Computed values

LaNaO6Ti2 (Fm-3m, cubic); PBE (remark: doubtful); hole effective mass (harmonic mean over directions) 1.370 mₑ
S6W2Zr (P3m1, trigonal); PBE+D3(BJ); V/N 18.4 Å³/atom
Zr3Ti2N5 (C2/m); MACE-MPA-0 (machine-learned potential) (remark: without LO-TO splitting); highest-frequency Γ mode without LO–TO splitting 550 cm⁻¹
L12 Ni3Pt; CHGNet 0.3.0 (machine-learned potential); V/N 12.1 Å³/atom
Ruddlesden-Popper Ba2SnO4 (I4/mmm), -1.5% biaxial strain in the (001) plane; PBEsol; lattice strain Δd/d0 of the (001) planes 1.062 %
Co2NiSi6 (P-3m1, trigonal), -0.5% (0001) biaxial strain; PBEsol; lattice constant a 3.740 Å; cell parameter along the c axis 9.294 Å; mass density 5.090 g/cm^3; avg. NN distance rNN 2.283 Å; shortest Ni–X distance (X in the first shell) 2.310 Å; maximum first-shell Ni–neighbour separation r_max 2.360 Å
HgI4Zn (P-4m2, tetragonal); r²SCAN+rVV10; hole effective mass (harmonic mean over directions) 0.603 mₑ
V9Re4As (P63/mmc); PBE; ΔHf 0.01 eV/atom
HfNb2O8Zr (P422, tetragonal); PBE; calculated E_gap 0.00 eV
Pd3Sn (Pm-3m, cubic), constrained to the CoPd3 lattice; MACE-MPA-0 (machine-learned potential); polycrystalline longitudinal sound velocity 5.640 km/s; transverse acoustic velocity vT in polycrystalline form 2.714 km/s; Debye temperature (elastic) 371.8 K
CLi4O6Zr (C2, monoclinic), under an applied pressure of 16 GPa; PBE0@PBE; calculated E_gap 7.08 eV
HfS2Se2Ti, two-dimensional (2D) nanosheet, ε_biax = +3% in plane; PET-OMat-S (machine-learned potential); ΔE vs. the undeformed cell 16.53 meV per atom; average in-plane stress σ2D (+ tensile, − compressive) 2.239 N/m
N5Sc3Y2 (R-3m, rhombohedral); SevenNet-l3i5 (machine-learned potential); frequency of the lowest Γ-point optical mode (negative values denote imaginary frequencies) 94.95 cm⁻¹
Mg2STe (P3m1, trigonal), +2% biaxial strain parallel to (0001), zero out-of-plane strain; HSEsol; calculated E_gap 2.38 eV
Ba2O6SnTi (P4/mmm, tetragonal), +2% uniaxial strain parallel to [001]; PBEsol; CBM effective mass 0.39 mₑ
Al4P2AsSb (R3m); GFN1-xTB (tight binding); G_Hill 16.70 GPa; Young's modulus E in the Hill approximation 46.38 GPa; elastic stiffness c11 108.3 GPa; elastic stiffness c12 60.21 GPa; elastic stiffness c13 39.95 GPa; elastic stiffness c33 127.8 GPa
W3VS4Se4 (P-6m2); r²SCAN+rVV10; magnetization M 0.07 μB per atom
Li3NbS4 (P-43m, cubic); PBE; K0 13 GPa
As2I2SnZr (P2/m, monoclinic), +1% (100) biaxial strain; PBE+D3(BJ); N(E) within ~0.2 eV of EF 0.608 states/eV per atom; half-trace of the in-plane stress tensor (compression negative) 0.362 GPa
IrLi2O3 (C2/m, monoclinic); PET-OMat-S (machine-learned potential); G_Hill 19.89 GPa; Young's modulus E in the Hill approximation 51.99 GPa; Voigt-Reuss-Hill Poisson ratio ν_VRH 0.307; polycrystalline longitudinal sound velocity 3.666 km/s; transverse acoustic velocity vT in polycrystalline form 1.934 km/s; Debye temperature (elastic) 272.2 K
Ag2BiO3 (Pc, monoclinic), strained +3.38% in shear between [100] and [010]; PBEsol (remark: doubtful: it relaxed to a cell whose proportions differ from the given one's by over 8%); hole effective mass (harmonic mean over directions) 1.307 mₑ; ΔE vs. the undeformed cell 1.037 meV per atom; shearing stress 0.657 GPa
rhombohedral In2O3; SevenNet-l3i5+D3(BJ) (machine-learned potential); V/N 13.0 Å³/atom [experimental value: volume = 12.61 Å³/atom (diffraction)]
As2In5P3 (R3m, rhombohedral); PET-OMAD-S (machine-learned potential); elastic stiffness c44 24.28 GPa; Voigt-Reuss-Hill Poisson ratio ν_VRH 0.298; Vickers hardness HV from an empirical formula 4.238 GPa; polycrystalline longitudinal sound velocity 4.366 km/s; transverse acoustic velocity vT in polycrystalline form 2.342 km/s; Debye temperature (elastic) 261.1 K
CuNiV (Imm2, orthorhombic), +1.5% uniaxial strain parallel to [001]; r2SCAN; Fermi-level density of states 0.604 states/eV per atom; ⟨vF⟩ 3.812 10⁵ m/s